Simulation summary

TlCuHfS3(010) in Cmcm, no. 63 | r2SCAN+rVV10 | E_vac − E_VBM: 4.0 eV
Hf8BC7 in Fm-3m, no. 225 | r2SCAN | D_calc: 12.50 g/cm3 | crystal binding energy relative to isolated atoms: 7.90 eV atom⁻¹ | DOS at the Fermi level: 0.18 per eV per atom
CaC2-type barium peroxide | r2SCAN | hole polaron level depth (ε_pol − E_VBM): 2.15 eV | self-trapping energy EST of a hole: 0.95 eV
Ta6ReAu(201) in Pm-3, no. 200 | r2SCAN+rVV10 | surface energy γ: 3.3 J/m²
Mn2Au5 in C2/m | r2SCAN | ΔEf: -0.3 eV atom⁻¹
α-phosphorus sesquisulfide in Pnma, no. 62 | r2SCAN+rVV10 | cell volume per atom: 24 Å³ per atom [expt.: volume = 24.29 Å³/atom (diffraction)]
SrMgHf7O16 in P1, no. 1 | PBE0 | ΔEf: -3.5 eV atom⁻¹
LaAlS3 in Pnma, no. 62, gap: HSE06, wavelength: 589, thickness: 500 | an independent-particle absorption spectrum (r2SCAN+rVV10, shifted to HSE06's gap) | computed blueshift of the optical absorption onset from the electronic band gap: 1.14 eV | index of refraction at 589 nm: 2.85 | birefringence Δn at 589 nm: 0.047
HgIn in R-3m, no. 166 | r2SCAN+rVV10 | net magnetic moment μ: 0.0 μB/atom
beta-zirconium(211) | r2SCAN (remark: perhaps lowered by a distortion) | surface energy γ: 1.6 J/m² [expt.: Zr (α (hcp), P63/mmc): mean surface energy = 1.9 J/m²]
Fe2Co3Ga(10-14) in P-3m1, no. 164 | r2SCAN | WF: 4.8 eV
Y2GaAs in Cmcm, no. 63 | r2SCAN | G: 49 GPa | E: 121 GPa
ordered MgSe0.8S0.2 in Immm, no. 71 | r2SCAN+U, scaled to measurement | r²SCAN+U emission energy Eem of Mn²⁺: 1.93 eV
V5P3N in P63/mcm, no. 193 | r2SCAN | ΔEf: -0.9 eV atom⁻¹
LaMoO4(021) in C2/c, no. 15 | r2SCAN | surface energy γ: 0.8 J/m²
HfPtZn2 in Cmcm, no. 63, neutral vacancy on the Zn sublattice | r2SCAN | ΔM_tot per vacancy: 0.00 μB
Ti4BN2 in Cmcm, no. 63, neutral vacancy on the B sublattice | r2SCAN | ΔM_tot per vacancy: 0.00 μB
AuZr7O16 in P1, no. 1 | r2SCAN (remark: the magnetic order is undecided) | net magnetic moment μ: 0.0 μB/atom
CdZn2S3 in Cc, no. 9 | DD-RSH-CAM with spin-orbit coupling | computed bandgap energy: 3.4 eV
GaGe2Sb in I-42d, no. 122, S interstitial defect | r2SCAN+rVV10 (remark: with the framework broken) | interstitial sulfur binding energy: -0.73 eV
Pm2Eu in I4/mmm | r2SCAN (remark: 4f moments left out) | net magnetic moment μ: 2.4 μB/atom
InZr6N4 in Cmcm, no. 63 | r2SCAN | computed bandgap energy: 0.0 eV
Sc2GeO5 in C2/c, no. 15 | DD-r2SCANH with spin-orbit coupling | computed bandgap energy: 7.5 eV
FeB-type titanium monosilicide | r2SCAN | elongation ratio of the Wulff shape: 1.2 | ECS flatness: 1.005 | proportion of the equilibrium particle surface occupied by the dominant facet type: 37 % | mean surface energy of the equilibrium morphology: 1.82 J/m² | formation energy ΔEf for a 5 nm crystallite: -0.577 eV atom⁻¹ | ECS sphericity: 0.92